DFT results

Q: What does DFT (PBEsol) give for Hf₂VCN₂ [Imm2] (-1.5% equibiaxial strain in (010)) (remark: not the ground state; doubtful)?
A: The atomic volume is 10.5 Å³/atom.

Q: What does PET-OMat-S (machine-learned potential) give for Sc₃B₅N₈ [P3m1] (remark: doubtful: it includes the strain energy of another functional's geometry)?
A: The formation energy is -0.41 eV atom⁻¹.

Q: What does revPBE give for Mo₄FeCoB₄ [P4/m]?
A: The electronic density of states near the Fermi level (within about 0.2 eV) is 0.556 states/eV per atom, the spin polarisation near the Fermi level is -13.62 % and the largest local magnetic moment (spin contribution) is 1.902 μB.

Task: estimate the HSE03 result for Cs₂AuGaCl₆ [Fm-3m].
Answer: calculated band gap 0.25 eV

Task: estimate the GFN1-xTB (tight binding) result for Al₆P₅As [P3m1].
Answer: isotropic shear modulus μ (Hill approximation) 35.64 GPa, Young's modulus E in the Hill approximation 91.24 GPa, elastic constant C11 121.4 GPa, elastic constant C12 49.81 GPa, elastic constant C13 34.98 GPa and elastic constant C33 139.7 GPa

Task: estimate the DFT (PBEsol) result for PtCoSi [F-43m].
Answer: atomic volume 13.5 Å³/atom

Q: What does PW91 give for 4H-Ge [P63/mmc]?
A: The atomic volume is 24.1 Å³/atom.
Experiment gives Ge (Fd-3m) a volume of 22.64 Å³/atom (298 K, diffraction).

Task: estimate the SevenNet-l3i5+D3(BJ) (machine-learned potential) result for LiAg₇O₄ [C2/m] (+1.5% equibiaxial strain in (100)) (remark: doubtful: it relaxed to a cell whose proportions differ from the given one's by over 8%).
Answer: strain energy per atom 0.654 meV per atom and average in-plane normal stress (+ tensile, − compressive) 0.455 GPa

Task: estimate the DFT (PBEsol) result for SiGeO₄ [P6₃mc].
Answer: formation energy -2.10 eV atom⁻¹

Q: What does DFT (PBEsol) give for Ga₃AlO₆ [Cm] (uniaxial [001] strain of +2%)?
A: The calculated Eg^dir is 2.666 eV.
Experimentally, Al0.5Ga1.5O3 (alloy, monoclinic beta, C2/m) has a band gap of 5.15 eV (film, XPS energy loss onset).

Q: What does DFT (PBEsol) give for Hf₅Nb₃C₈ [P4/mmm] (+1.5% equibiaxial strain in (100)) (remark: doubtful)?
A: The strain energy per atom is 9.454 meV per atom.

Q: What does PET-OMAD-S+D3(BJ) (machine-learned potential) give for LaLuSi2O7 [C2]?
A: The atomic volume is 13.5 Å³/atom.